CoPtNi2 (R-3m, rhombohedral) by EAM (force field) → polycrystalline shear modulus in the Voigt-Reuss-Hill approximation 59.50 GPa, E_Hill 161.0 GPa, second-order elastic constant C11 282.6 GPa, second-order elastic constant C12 147.6 GPa, second-order elastic constant C13 124.2 GPa, second-order elastic constant C33 286.8 GPa
SnPbSi2O8 (Imm2, orthorhombic), using the SnGeSi2O8 cell parameters by HSE06@PBE → computed electronic band gap 4.53 eV
Zn2CdSe3 (Cmc21, orthorhombic) by r²SCAN → m_h* (harmonic average over directions) 0.314 m_e
WC-type niobium(III) nitride (P-6m2, hexagonal) by MACE-MPA-0 (machine-learned potential) (remark: without LO-TO splitting) → ω_max(Γ) 547 cm-1
Zn2InN (Cmcm) by revPBE → DOS within ~0.2 eV of E_F 0.227 states/eV per atom
HTT lanthanum copper oxide, -1% [001] uniaxial strain by GGA-PBEsol → DOS within ~0.2 eV of E_F 0.178 states/eV per atom, strain energy 0.959 meV atom⁻¹, uniaxial stress σ (positive in tension) -2.037 GPa
CuCrHfSe4 (P2/m, monoclinic) by HSE → maximum local spin moment 3.113 μ_B
Pb2HfTiO6 (P4mm, tetragonal) by GGA-PBE → mean atomic volume 13.9 A^3/atom
C40 NbSi2 (P6422) by r²SCAN → mean atomic volume 14.5 A^3/atom [expt.: volume 14.60 Å³/atom (diffraction)]
CdZn2S3 (I-4m2, tetragonal), (001)-plane biaxial strain: +1% by PBE+D3(BJ) → computed minimum vertical band gap 1.602 eV
In2AlTe2S2 (P3m1, trigonal) by PBE+D3(BJ) → N(E_F) 0.424 states/eV per atom
NaGdSSe (R3m), +1.5% biaxial strain in the (0001) plane by MACE-MPA-0 (machine-learned potential) → strain energy 3.241 meV atom⁻¹, average in-plane stress (tensile positive) 1.358 GPa
B4PAs2Sb (Pmm2, orthorhombic) by GGA-PBE → formation energy per atom 0.03 eV per atom
WAg (Cmmm, orthorhombic) by AM05 → mean atomic volume 16.2 A^3/atom
ScAl3O6 (Cm, monoclinic) by SevenNet-l3i5 (machine-learned potential) (remark: without LO-TO splitting) → ω_max(Γ) 778 cm-1
TaNbRu2 (P4mm), +4.5% biaxial strain in the (110) plane by PET-OMat-S (machine-learned potential) → strain energy 46.78 meV atom⁻¹, average in-plane stress (tensile positive) 9.012 GPa